Simulation summary

When a sheet of Br1 Cl3 N4 Ti4 is calculated with PBEsol, the theoretical smallest direct gap is 0.524 eV. We ran GW (G0W0 from PBE) on alpha-BiB₃O₆ (C2, no. 5) ((100) biaxial strain, ε = +2.25%) and found that its theoretical smallest direct gap is 6.092 eV. When Ge1 O6 Zr2 (C2, no. 5) is calculated with PBEsol, the theoretical smallest direct gap is 4.603 eV. When Ge1 N4 Si2 (Pm, no. 6) ((100) biaxial strain, ε_∥ = +1.5%, ε_⊥ = 0) is calculated with HSE06@PBE, the theoretical smallest direct gap is 4.745 eV. We ran HSE06@PBE on ZnSn5O6 (P4mm) and found that its theoretical smallest direct gap is 2.153 eV. When zincblende GaN (F-43m, no. 216) ((110) biaxial strain, ε = +2.4%) is calculated with PBEsol, the theoretical smallest direct gap is 1.330 eV. Experiment gives unstrained GaN (zincblende, F-43m) a band gap of 3.3 eV (0 K, direct). We ran HSE06@PBE on Ge1 O3 Sr1 (R32, no. 155) (under an applied pressure of 10 GPa) and found that its theoretical smallest direct gap is 3.484 eV. Measurements on Ge1 O3 Sr1 (cubic perovskite, Pm-3m) at ambient pressure find a smallest direct gap of 3.5 eV. When rock-salt MgSe (Fm-3m) (+2.4% biaxial strain in the (111) plane) is calculated with GW (G0W0 from PBE), the theoretical smallest direct gap is 3.408 eV. Experiment gives unstrained MgSe (zinc blende, F-43m) a band gap of 4.05 eV (300 K). We ran HSE06 on Al1 In1 P1 Sb1 (Pmm2, no. 25) ((010) biaxial strain, ε = -1.5%) and found that its theoretical smallest direct gap is 0.714 eV. When Cl3 Cs1 I1 Rb3 (Pm-3m, no. 221) (uniaxial [110] strain of -1%) is calculated with HSE06@PBE, the theoretical smallest direct gap is 5.380 eV. We ran GW (G0W0 from PBEsol) on S (P3₁21, no. 152) ((0001) biaxial strain, ε = +1.5%) and found that its theoretical smallest direct gap is 3.450 eV. When cubic perovskite KCdF₃ is calculated with PBEsol+D3, the theoretical smallest direct gap is 4.733 eV. When the indium aluminum phosphide InAl₄P₅ (R3m, no. 160) is calculated with HSE06, the theoretical smallest direct gap is 2.846 eV. We ran HSE06 on the sodium cadmium bromide Na₆CdBr₈ (Fm-3m, no. 225) (cell parameters taken from Na₆CdCl₈) and found that its theoretical smallest direct gap is 4.623 eV. When the barium zirconium titanium oxide Ba₃ZrTi₂O₉ (P4/mmm, no. 123) ([100], [001] shear strain component = +1.5%) is calculated with HSE06, the theoretical smallest direct gap is 3.355 eV. When the barium calcium zirconium oxide BaCaZr₂O₆ (P4/mmm, no. 123) is calculated with PBE, the theoretical smallest direct gap is 3.382 eV. When Nb1 O8 Si2 Y1 (I-4, no. 82) ((100) biaxial strain, ε = +1.5%) is calculated with PBE, the theoretical smallest direct gap is 2.683 eV. When Ga3PAs2 (P3m1) is calculated with PBE, the theoretical smallest direct gap is 0.492 eV. When a sheet of Mo3 S4 Se2 is calculated with PBE, the theoretical smallest direct gap is 1.582 eV. When the indium scandium nitride InScN₂ (P3m1, no. 156) is calculated with HSEsol, the theoretical smallest direct gap is 2.450 eV. We ran r²SCANh on Al2 S1 Se1 (R3m, no. 160) and found that its theoretical smallest direct gap is 3.409 eV. When rocksalt ScN is calculated with rSCAN, the theoretical smallest direct gap is 1.320 eV. In experiments on ScN (Fm-3m), the smallest direct gap is 2.1 eV (rock-salt). When alpha-Sr₃P₂O₈ (uniaxial [11-20] strain of +2%) is calculated with PBE0@PBE, the theoretical smallest direct gap is 8.327 eV. We ran HSE06 on the tantalum niobium phosphide TaNbP₂ (Imm2, no. 44) ((001) biaxial strain, ε_∥ = +3%, ε_⊥ = 0) (remark: doubtful: the step to a band edge, which was taken from another method's bands, may not hold here) and found that its theoretical smallest direct gap is 0.174 eV. We ran HSE06 on Mg1 N2 Si1 (R3m, no. 160) and found that its theoretical smallest direct gap is 2.719 eV. In experiments on Mg1 N2 Si1 (Pna21), the smallest direct gap is 6.35 eV (film, optical transmittance). We ran HSE03 on BaCaTi2O6 (Fm-3m) and found that its theoretical smallest direct gap is 3.055 eV. We ran HSE06 on WS3 (P-421m) (at 0.5 GPa) and found that its theoretical smallest direct gap is 1.693 eV. When TiSiC2 (P3m1) (on the lattice of HfSiC2) is calculated with r²SCAN0, the theoretical smallest direct gap is 3.144 eV. We ran r2SCAN on In3P2As (P3m1) and found that its theoretical smallest direct gap is 0.814 eV. When Li2AlInTe4 (I-4) is calculated with mBJ, the theoretical smallest direct gap is 2.540 eV. We ran HSE06 on B2NAs (P-6m2) and found that its theoretical smallest direct gap is 0.791 eV. When As2 In4 P1 Sb1 (Pmm2, no. 25) is calculated with HSE06, the theoretical smallest direct gap is 0.338 eV.